Computed values

Formula, Symmetry, System, Method, Remark, Result, experiment
In₂Ga₂As₃Sb, No. 156, -, r2SCAN+rVV10, -, average volume per atom 26.9 Å^3/atom, -
indium sesquitelluride (In₂Te₃), -, two-dimensional structure, LDA, -, lowest optical phonon frequency at Γ (imaginary shown as negative) -43.07 1/cm, -
rocksalt indium mononitride, -, -, SCAN, -, average volume per atom 12.5 Å^3/atom, InN (P63mc): volume 15.39 Å³/atom (diffraction)
FeSbSe₄, -, two-dimensional structure, PBE, not the ground state, magnetic moment per atom 0.27 μB/atom, -
HgZn₃S₂Se₂, No. 156, -, PET-OMAD-S (machine-learned potential), -, second-order elastic constant C44 22.83 GPa, -
GdAg₃Si₂, No. 191, -, PBEsol, -, average volume per atom 18.3 Å^3/atom, -
Co₄GeSi₃, No. 146, -, GFN1-xTB (tight binding), -, average volume per atom 11.6 Å^3/atom, -
In₃Ga₅Se₈, -, "two-dimensional structure, biaxial strain ε_∥ = +2%", LDA, -, direction-averaged hole mass m_h (harmonic mean) 2.977 m₀; E(ε) − E(0) 6.380 meV/atom; mean in-plane stress (σ_xx + σ_yy)/2 (negative in compression) 1.640 N/m, -
PtHgSeTe, No. 123, -, LDA, -, density of states within about 0.2 eV of the Fermi energy 0.511 states/eV per atom; mean Fermi velocity ⟨v_F⟩ 8.774 10⁵ m/s, -
MgPbO3, R3c, at 5 GPa, PBEsol, -, calculated smallest valence-to-conduction band gap at the same k-point 1.136 eV, -
CsCdClI2, Pmmm, -0.5% biaxial strain in the (010) plane, HSE06@PBE, -, calculated smallest valence-to-conduction band gap at the same k-point 2.546 eV, -
B3 zinc monoxide, -, -, HSE06@PBE, -, calculated smallest valence-to-conduction band gap at the same k-point 2.334 eV, band gap 3.27 eV (zinc blende)
HfSSe, -, two-dimensional structure, rSCAN, doubtful, ionization energy 6.23 eV, -
ZrFe6Si6, P6/mmm, -, r2SCAN, not the ground state, density of states within about 0.4 eV of the Fermi energy 0.522 states/eV per atom; spin polarization around the Fermi energy -8.10 %; largest on-site spin moment 2.173 μ_B, -
HfNb5N6, C2/m, -, r2SCAN, -, average volume per atom 10.9 Å^3/atom, -
W4Se7Te, P3m1, -1.2% biaxial strain in the (0001) plane, PET-MAD-S 1.6+D3(BJ) (machine-learned potential), -, average volume per atom 20.9 Å^3/atom, -